Computed values

- ordered CdS0.5Se0.5 in Cm, no. 8, under +3% shear between [100] and [010]: LDA theoretical smallest valence-to-conduction band gap at the same k-point 0.553 eV
- CaSnPbCl6 (calcium tin lead chloride) in P312, no. 149: PBEsol mean atomic volume 29.1 Å³/atom
- cubic CaZrO3 in Pm-3m, at 4.5 GPa: GW (G₀W₀@PBE) theoretical smallest valence-to-conduction band gap at the same k-point 5.470 eV
- Sr3Nb2O8 in R-3m: r2SCAN (remark: without LO-TO splitting) maximum zone-center phonon frequency (no LO-TO splitting) 881 cm⁻¹
- TiRuO3 (titanium ruthenium oxide) in R3c, no. 161, pressurized to 5 GPa: PW91 me* 1.28 mₑ
- ordered Ga0.75In0.25N in Amm2, no. 38: PBE theoretical smallest valence-to-conduction band gap at the same k-point 0.831 eV [experiment: Ga0.75In0.25N (alloy, wurtzite, P63mc): band gap = 2.71 eV (film, spectroscopic ellipsometry)]
- intermetallic HfAg in P4/nmm, no. 129: r2SCAN (remark: without LO-TO splitting) maximum zone-center phonon frequency (no LO-TO splitting) 165 cm⁻¹
- Ca2CoO2Cl2 in I4/mmm, no. 139: PBEsol D_calc 3.705 g/cm³, mean NN distance 2.274 Å, a 3.868 Å, c-axis length 14.50 Å, ⟨d⟩ from the Co site to its 4 NNs 1.934 Å
- ordered W0.5Mo0.5SSe in Pm, no. 6, (001) biaxial strain, ε = -1%: HSE06@PBE theoretical band gap Eg 1.22 eV [experiment: W0.5Mo0.5SSe (alloy, P63/mmc): optical gap = 1.74 eV (nanostructure, UV-Vis absorbance)]
- ordered NiGe0.25Si0.75 in Pm, no. 6, (010) biaxial strain, ε = +2.4%: PBE a 5.332 Å, b-axis length 3.276 Å, c-axis length 5.808 Å, D_calc 6.410 g/cm³, mean NN distance 2.312 Å, shortest Ni–X distance (X in the first shell) 2.290 Å
- MnCoB2 (manganese cobalt boride) in Pmn21, no. 31, +1% axial strain in the [100] direction: LDA N(E) within ~0.2 eV of EF 0.603 states/eV per atom, spin polarization near EF -37.56 %, largest local spin magnetic moment μ_spin 1.484 μB
- PbGe3 (lead germanide) in P3m1, no. 156: PBEsol mean atomic volume 27.0 Å³/atom
- GeHf2O6 in C222: PBE D_calc 4.372 g/cm³, mean NN distance 1.840 Å, a 6.039 Å, b-axis length 10.12 Å, c-axis length 6.531 Å, ⟨d⟩ from the Hf site to its 4 NNs 1.944 Å
- intermetallic GaAl2 in I4/mmm, no. 139: PBEsol mean Fermi velocity ⟨vF⟩ 13.38 10⁵ m/s
- LuBiAl2O6 (lutetium bismuth aluminum oxide) in R3, no. 146, (0001) biaxial strain, ε = +2.4%: HSE06@PBE theoretical smallest valence-to-conduction band gap at the same k-point 4.033 eV
- cubic perovskite BaTiO3: HSE06 theoretical smallest valence-to-conduction band gap at the same k-point 3.283 eV [experiment: band gap = 3.41 eV (thermal gap from high-temperature equilibrium conductivity (above 600 C), conductivity minimum vs PO2)]